Calculated properties

SrHF [P-62m] | r²SCAN | r2SCAN (∂p/∂T)_V at 300 K: 4.08 MPa/K
cuprostibite (Cu<sub>2</sub>Sb) | PBEsol | enthalpy of formation: 0.01 eV/atom [measured: formation enthalpy = -12.6 kJ/mol, or -0.0435 eV/atom (γ)]
WPtIn<sub>4</sub> [F222] | r²SCAN with spin-orbit coupling | E<sub>g</sub> (r2SCAN+SOC): 0.28 eV | topologically nontrivial band gap (r2SCAN): 0.00 eV
ZrGeTe<sub>4</sub> [Cmc2<sub>1</sub>] | rev-vdW-DF2 | cell volume per atom: 29.6 A^3/atom [measured: volume = 29.04 Å³/atom (150 K, diffraction)]
YCu<sub>2</sub>Al<sub>3</sub> [P6/mmm] | r²SCAN | enthalpy of formation: -0.48 eV/atom
RbNaZnTe<sub>2</sub> [C2/m] | DD-r²SCANH with spin-orbit coupling | calculated energy band gap: 3.53 eV
Na<sub>4</sub>TiSe<sub>4</sub> [Pnma], gap: HSE06, wavelength: 589, thickness: 500 | r²SCAN with spin-orbit coupling, by independent particles and with the shift to HSE06's gap, at long wavelengths | index of refraction n(λ → ∞) at the independent-particle level with spin-orbit effects: 2.18 | static birefringence Δn (IPA, with SOC): 0.037
Cu2HgSnS4 [I-42m] | r²SCAN | cell volume per atom: 21.3 A^3/atom
RbCaBi [P4/nmm], temperature: 300 | Boltzmann equation in PET-MAD, on a structure that the potential relaxed and DFT didn't | orientationally averaged κ<sub>ph</sub> at T = 300 K from the BTE with MLIP force constants: 1.83 W/(m K) | κ<sub>ph</sub> at 300 K along the most thermally conductive direction, from the BTE using a machine learning potential (MLP): 2.28 W/(m K) | lattice thermal conductivity along the least conductive direction at 300 K (BTE, machine-learned potential): 0.94 W/(m K) | κ<sub>ph</sub> anisotropy ratio (max/min, 300 K, MLFF + BTE): 2.42 | average isotopically pure lattice thermal conductivity at 300 K (BTE, machine-learning potential): 1.85 W/(m K) | average phonon linewidth-to-frequency ratio at 300 K from the Boltzmann transport equation with a machine-learned interatomic potential: 2.0 %
orthorhombic LaTaO<sub>4</sub> | r²SCAN | net magnetic moment μ: 0.00 Bohr magnetons per atom
Li<sub>2</sub>Br<sub>3</sub>O<sub>2</sub>(ClO<sub>2</sub>) [P-1] | r²SCAN+rVV10 | enthalpy of formation: -0.62 eV/atom
GeCl [P6<sub>3</sub>/mmc] | vdW-DF3-opt2 | calculated energy band gap: 0.00 eV
Cs<sub>2</sub>TeO<sub>3</sub> [P-3m1] | HSE06 | calculated minimum direct energy gap: 4.84 eV
KNbTeO<sub>6</sub> [Pnma] | r²SCAN | enthalpy of formation: -2.04 eV/atom
Hf2PdH2 [I4/mmm] | r²SCAN | enthalpy of formation: -0.55 eV/atom
PbS [C2/m] | r²SCAN | enthalpy of formation: -0.64 eV/atom [measured: PbS (Fm-3m): formation enthalpy = -100.4 kJ/mol, or -0.5203 eV/atom (298 K)]